First-principles data

Formula, Space group, System, Functional, Result, experimental value
In2AlAsSb2, I-4m2, +3% biaxial strain in the (001) plane, PET-OMat-S (machine-learned potential), volume 32.9 Å³ per atom, -
AgGaSeTe, Cc, at 3 GPa, MACE-MPA-0 (machine-learned potential), volume 26.9 Å³ per atom, -
Au2 Ga2 Se1 Te3, "C2, #5", "-3.6% (001) biaxial strain, out-of-plane dimension fixed", SevenNet-l3i5 (machine-learned potential), "energy relative to the unstrained cell 26.12 meV/atom; mean in-plane stress, positive in tension -4.127 GPa", -
K1 Sc1 Te2, "P-3m1, #164", -, PET-OMat-S (machine-learned potential), elastic constant C44 17.33 GPa; Poisson's ratio (Hill average) 0.241; longitudinal speed of sound in a polycrystal 3.580 km/s; transverse speed of sound in a polycrystal 2.092 km/s; elastic Debye temperature 214.6 K, -
Cd2Zn5Te7, R3m, -, Stillinger-Weber (force field), bulk modulus 50 GPa, -
Pt5 Rh1, "C2/m, #12", uniaxial [100] strain of +3.6%, optB88-vdW, volume 15.7 Å³ per atom, -
magnesium aluminate, "Cmcm, #63", uniaxial [001] strain of +0.5%, MACE-MPA-0 (machine-learned potential), volume 8.8 Å³ per atom, unstrained MgAl2O4 (Fd-3m): volume = 9.87 Å³/atom (diffraction)
Ag1 As1 Y1, "P-6m2, #187", in the unit cell of YPdAs, DFT-r2SCAN, "resistivity times mean free path, ρλ (in the basal plane) 16.02 10⁻¹⁶ Ω m²; resistivity times mean free path, ρλ (along c) 14.14 10⁻¹⁶ Ω m²", -